Within r2SCAN meta-GGA, Sc2Fe3Co (R-3m) is found to have a V/N of 14.5 Å³ per atom.
Within a learned potential, on a structure that the potential relaxed and DFT didn't, Sc2IrTe6 (P-3m1) is found to have a V_MLIP (MLIP-relaxed geometry, not DFT-relaxed) of 27.18 Å³ per atom, an energy of formation ΔE_f from a machine-learned interatomic potential at the geometry optimized with that potential rather than DFT of -0.791 eV per atom and a ΔE_MLIP vs. competing phases (MLIP-relaxed, not DFT-relaxed) of 121 meV/atom.
Within HSE06 hybrid DFT, Sr4PdSe3 (Cmcm) is found to have a theoretical electronic band gap of 0.00 eV.
Within HSE06 hybrid DFT, HfSn4O10 (Pmma) is found to have a theoretical smallest direct band-gap energy E_g,dir of 2.92 eV and a theoretical electronic band gap E_g with SOC included of 2.93 eV.
In15IrSi8O40 (P2) was studied in an optimally tuned hybrid (PBE-based), where its optimally tuned short-range exact-exchange fraction equals 25.0 % and its quadratic spread of the Wannier function used to tune the functional equals 2.77 Å².
HfZr3O8 (112) (P-1) was studied in r2SCAN meta-GGA, where its ionization potential equals 6.82 eV.
Within HSE06+D3, BaCaCuGaO3Se (P4/nmm) is found to have a magnetization M of 0.00 Bohr magnetons per atom.
Li4CaMg4 (I4/mmm) was studied in r2SCAN meta-GGA, where its magnetization M equals 0.00 Bohr magnetons per atom.
Within r²SCAN+rVV10, LiGaSe2 (P3m1) is found to have a heat of formation of -0.90 eV per atom.
Pt3Ag2 (Cmcm) was studied in r2SCAN meta-GGA, where its V/N equals 15.9 Å³ per atom.
Nb2VO3 (P4/mmm) was studied in r2SCAN meta-GGA, where its V/N equals 11.8 Å³ per atom.
In experiments on SnS (Pnma), the smallest direct gap is 1.28 eV (orthorhombic puckered-layer (Pmcn), 300 K, polarized reflection/transmission), the band gap is 1.08 eV (300 K, optical absorption) and the density is 5.22 g/cm³ (herzenbergite). Within HSE06+D3, SnS (Pnma) is found to have a theoretical smallest direct band-gap energy E_g,dir of 1.21 eV, a theoretical electronic band gap E_g with SOC included of 0.90 eV, a D_calc of 5.43 g/cc and an E_hull (compound itself excluded from the hull) of -101 meV/atom.